monoclinic PbSnCl4 (#12) by GW (G0W0 from PBE) => calculated smallest direct gap 4.214 eV
rhombohedral CdZnO2 (#160), -0.5% biaxial strain in the (11-20) plane by r2SCAN+rVV10 => calculated band gap 0.28 eV
tetragonal La2ScAlO6 (#123) by PBEsol => calculated smallest direct gap 2.820 eV
monoclinic VMo3S6Se2 (#6) by PBE+D3(BJ) => volume 17.6 Å³/atom
Li2AuP (P63/mmc), -1.2% biaxial strain in the (0001) plane by PBEsol => volume 14.7 Å³/atom
cubic Ag2CuBi (#225), at 8 GPa by PBEsol => density of states within about 0.2 eV of the Fermi level 0.345 states/eV per atom, mean Fermi velocity 7.590 10⁵ m/s
hexagonal HfZrPd2Al2 (#189) by PBEsol => volume 17.2 Å³/atom
BaLa2HfO6 (R32) by MACE-MPA-0 (machine-learned potential) => formation energy -3.15 eV/atom
rhombohedral SnGe (#160) by PBEsol => lattice constant a 4.317 Å, lattice constant c 53.33 Å, density 5.536 g/cm³, mean distance to the nearest neighbour 2.596 Å, shortest distance from Ge to its first shell of neighbours 2.463 Å, longest distance from Ge to its first shell of neighbours 2.659 Å
hexagonal W2SSe3 (#187), -3% uniaxial strain along [11-20] by PBE+D3(BJ) => volume 18.8 Å³/atom
Al3V3As8 (R3) by PET-OMat-S (machine-learned potential) => elastic constant C44 13.96 GPa
MgB2H8 (P42nm), -0.5% biaxial strain in the (100) plane by PBEsol (remark: doubtful) => hole mass (harmonic mean over directions) 2.149 m_e
Ga4SeS3 (P3m1) by PBE0@PBE => calculated band gap 2.79 eV
trigonal Ga2AlP2As (#156), -1% uniaxial strain along [1-100] by PBEsol => energy relative to the unstrained cell 0.853 meV/atom, uniaxial stress, positive in tension -1.239 GPa
monoclinic Zn2HfTiO6 (#12) by MACE-MPA-0 (machine-learned potential) => volume 12.7 Å³/atom
LuYTi2O6 (P4/mmm) by PBE => volume 11.7 Å³/atom
zincblende gallium phosphide by SCAN => volume 20.3 Å³/atom [expt.: volume 20.24 Å³/atom (diffraction)]
trigonal TaNbP2 (#156) by PBEsol (remark: doubtful) => density of states within about 0.2 eV of the Fermi level 0.418 states/eV per atom
orthorhombic TiV2NbO8 (#47), at 10 GPa by PBEsol => lattice constant a 2.897 Å, lattice constant b 6.420 Å, lattice constant c 6.470 Å, density 5.115 g/cm³, mean distance to the nearest neighbour 1.928 Å, shortest distance from V to its first shell of neighbours 1.924 Å
monoclinic KLiH2O2 (#6), -3% biaxial strain in the (100) plane by HSE06@PBE => calculated smallest direct gap 4.790 eV
Ge2PtS3Se3, isolated sheet, +0.5% biaxial strain in its plane by PBE => mean distance to the nearest neighbour 2.452 Å, height between the outermost atoms 3.068 Å, shortest distance from Ge to its first shell of neighbours 2.415 Å, longest distance from Ge to its first shell of neighbours 2.585 Å
tetragonal FeCo2NiGe8 (#123), at 4 GPa by PBEsol (remark: doubtful) => density of states within about 0.4 eV of the Fermi level 0.482 states/eV per atom
hexagonal Pt4GeSi (#187), on the lattice of Co4GeSi by PBE => density of states within about 0.2 eV of the Fermi level 0.352 states/eV per atom
trigonal GaAl2PAs2 (#156), -3.6% biaxial strain in the (0001) plane, other dimensions held by PET-MAD-S 1.6 (machine-learned potential) => energy relative to the unstrained cell 34.74 meV/atom, mean in-plane stress, positive in tension -7.589 GPa